Computed values

Calculations on Ir3Rh5(110) surface (P4/mmm) (slab thickness = 7.6 Å) with MACE-MPA-0 (machine-learned potential) yield a surface energy per unit area of 2.5 J/m^2.
Calculations on beta-quartz germanium dioxide (P6222) with rigid-ion Morse (force field) yield an average volume per atom of 17 Å³ per atom. In the lab, GeO2 (P42/mnm) shows a volume of 9.26 Å³/atom (diffraction).
Calculations on Ga3AlP2As2 (P-4m2) with optB88-vdW yield a theoretical width of the largest electronic gap close to E_F of 1.127 eV and a theoretical energy gap between occupied and unoccupied states of 1.127 eV.
With r2SCAN+D3(BJ), we obtain for Sb2TeSe2 (C2/m) a modulus of rigidity (Hill average) of 20.08 GPa, a modulus of elasticity (Hill average) of 49.63 GPa, a ΔH_mix relative to Sb2Te3 (R-3m) and Sb2Se3 (R-3m) of -7.189 meV per atom, a Poisson's ratio (Voigt–Reuss–Hill average) of 0.236, a longitudinal acoustic velocity (polycrystalline average) of 3.100 km s⁻¹ and a transverse sound velocity v_t of the polycrystalline aggregate of 1.823 km s⁻¹.
Calculations on a neutral hafnium vacancy defect (VHf) (site 1 of 2) in CHf3N4Zr2 (C2/m) (supercell size: 30 atoms, reference: pure elements) with DFT (r2SCAN) (remark: doubtful: it includes the strain energy of another functional's geometry) yield a formation energy E_f of 2.4 eV.
Calculations on the (11-20) surface of CoNi (P-6m2) (7.3 Å film) with DFT (LDA) yield a magnetic moment of 1.2 μB/atom.
With DFT (LDA), we obtain for a molybdenum dopant on a bismuth site (MoBi) in Bi3Pt2Te (P-3) (1 out of 18) a near-Fermi-level density of states (DOS, window half-width ≈ 0.4 eV) of 0.502 states/eV per atom.
Calculations on K2PtSe2 (C2/m) with DFT-PBEsol yield an average volume per atom of 27 Å³ per atom.